First-principles data

Crystal, Space group, Theory, Mean atomic volume [Å³ per atom], measured
Heusler Ni₂TaAl, -, PBE, 13.4, -
Ag₄Cl₅F₃, "Pm, No. 6", PBEsol, 20.1, -
ordered K₁.₅Na₀.₅S, "P-4m2, No. 115", r²SCAN, 31.4, -
SrZnSb₂, "Pnma, No. 62", r²SCAN, 28.2, volume 28.08 Å³/atom (diffraction)
SrCoTi₂O₆, "R3, No. 146", r2SCAN+U, 11.3, -
CsGa₃, "I-4m2, No. 119", PBE, 27.2, volume 26.96 Å³/atom (diffraction)
iron(II) fluoride, "C2/m, No. 12", r2SCAN+U, 12.2, FeF2 (P42/mnm): volume 12.16 Å³/atom (diffraction)
MnAs2, I4/mcm, r²SCAN, 17.1, -
vanadium(II) fluoride, "Pbcn, No. 60", r2SCAN+U+rVV10, 12.1, VF2 (P42/mnm): volume 12.44 Å³/atom (diffraction)
KBaTa₂O₆, "P4/mmm, No. 123", r²SCAN, 13.2, -
GaZr₄Se₄S₄, "F-43m, No. 216", PBE, 24.4, -
KNb(AsO₄)₂, "Pnma, No. 62", r2SCAN+rVV10, 14.5, -
Zr₂Rh₂Sn, "P4/mbm, No. 127", r²SCAN, 18.6, -
FeGa3, P42/mnm, r²SCAN, 15.5, volume 16.12 Å³/atom (diffraction)
RbNa₃SnO₃, "P2₁, No. 4", r²SCAN, 21.0, -
DyRhIn5, P4/mmm, r²SCAN, 22.7, -